Computed values

compound & symmetry & system & theory & result & experiment \\
\hline
Rh$_{5}$ZrBaAs$_{2}$ & No. 123 & - & GGA-PBE & crystallographic density D$_{x}$ 8.81 g/cm³; cohesive energy (E$_{coh}$) 5.54 eV/atom; total DOS at the Fermi energy 0.66 per eV per atom & - \\
BaSrPtAg & Pmmn & - & GGA-PBE & net spin moment 0.0 μB per atom & - \\
uranium(IV) oxysulfide (UOS) & No. 129 & - & r²SCAN & atomic volume 17 Å^3/atom & volume = 16.43 Å³/atom (100 K, diffraction) \\
Zr$_{3}$Sc$_{2}$Te$_{10}$ & No. 12 & (001) facet & GGA-PBE & surface energy 0.0 J m⁻² & - \\
GaCoPu & No. 12 & - & r²SCAN & E$_{form}$ -0.3 eV/atom & - \\
CuZrAs$_{2}$ & No. 129 & - & GGA-PBE & atomic volume 17 Å^3/atom & - \\
TlCaBr3 & Cmcm & - & r2SCAN+rVV10 & net spin moment 0.0 μB per atom & - \\
NiRaSi & No. 62 & - & r²SCAN & atomic volume 27 Å^3/atom & - \\